Calculated properties

Compound  Space group  Functional  Remark  Formation energy [eV/atom]  measured
PbBi2SnO6  R3  SevenNet-l3i5 (machine-learned potential)  -  -1.27  -
Ga2InNSb2  P3m1, no. 156  r²SCAN+SOC  doubtful: it includes the strain energy of another functional's geometry  0.24  -
HgSnS2  P4mm, no. 99  rev-vdW-DF2  -  -0.18  -
Ag3Co3Sn2  P4mm, no. 99  AM05  doubtful: it includes the strain energy of another functional's geometry  0.11  -
CoCu4  P-1, no. 2  PET-OMat-S (machine-learned potential)  -  0.13  -
ZnSiN2  P-6m2, no. 187  SevenNet-0 (machine-learned potential)  doubtful: it includes the strain energy of another functional's geometry  0.27  -
SnGe2Te3  P-3m1, no. 164  GGA-PBE  -  -0.14  -
ZrNiAl  P-62m, no. 189  WC  doubtful: it includes the strain energy of another functional's geometry  -0.67  -
PdPtS2  C2/m, no. 12  PET-MAD-S 1.6 (machine-learned potential)  doubtful: it includes the strain energy of another functional's geometry  -0.23  -
AgGaOSe  Pmm2, no. 25  PBE+D3(BJ)  -  -0.35  -
LaAl6  Pm-3m, no. 221  MACE-MPA-0 (machine-learned potential)  -  0.60  -
Pb2HfZrO6  P4/mmm, no. 123  DFT-LDA  doubtful: it includes the strain energy of another functional's geometry  -2.90  -
SiO2  Pccn, no. 56  MACE-MPA-0 (machine-learned potential)  -  -2.96  SiO2 (P3221): formation enthalpy -910.6 kJ/mol, or -3.146 eV/atom (298.15 K, CODATA key value)
SrSm  R-3m, no. 166  GGA-PBE  -  0.08  -
Hf2S3Se  P3m1, no. 156  PBE+D3(BJ)  -  -1.60  -
Ge2Sb2Te5  R3m, no. 160  PET-OMAD-S (machine-learned potential)  doubtful: it includes the strain energy of another functional's geometry  -0.09  Ge2Sb2Te5 (layered tetradymite-like, P-3m1): formation enthalpy -96.16 kJ/mol (298 K, silver-saturated, extrapolated from 455-505 K, EMF of galvanic cells)
HfZr3O8  P2, no. 3  GGA-PBEsol  doubtful: it includes the strain energy of another functional's geometry  -3.50  -
Rb2CdHfTe4  P-6m2  SCAN  doubtful: it includes the strain energy of another functional's geometry  -0.59  -
RuWCN  P3m1, no. 156  MS2  doubtful: it includes the strain energy of another functional's geometry  0.20  -
YTaC2  R-3m, no. 166  r²SCAN+SOC  -  -0.69  -
rock-salt LiBr  Fm-3m  RPBE  -  -1.52  formation enthalpy -1.82 eV/atom (NaCl type, 298 K)
BaPbRu2O6  Imm2, no. 44  r2SCAN meta-GGA  doubtful: it includes the strain energy of another functional's geometry  -1.55  -
MoC  P3m1, no. 156  GGA-PBE  doubtful: it includes the strain energy of another functional's geometry  0.17  MoC (simple hexagonal, P-6m2): formation enthalpy -8.4 kJ/mol (298 K)
CsPbClBr2  P4/mmm, no. 123  GGA-PBE  -  -1.45  -
Pb5C3Ge2  P3m1  SevenNet-l3i5 (machine-learned potential)  -  1.05  -
ScInN2  C2/m, no. 12  GGA-PBEsol  doubtful: it includes the strain energy of another functional's geometry  -0.91  -
MgSn2O3  P4mm, no. 99  rev-vdW-DF2  -  -1.77  -
PbAl2HfO6  P4/mmm, no. 123  LAK  doubtful: it includes the strain energy of another functional's geometry  -2.78  -
TaNbN2  Cm  MACE-MPA-0 (machine-learned potential)  -  -0.81  -
Hf2TiNbN4  Pmmm  PW91  doubtful: it includes the strain energy of another functional's geometry  -1.59  -
Ga3PAsSb  P3m1, no. 156  GGA-PBE  -  -0.26  -
Na2MnTlF7  Ima2, no. 46  PBE+U  -  -2.69  -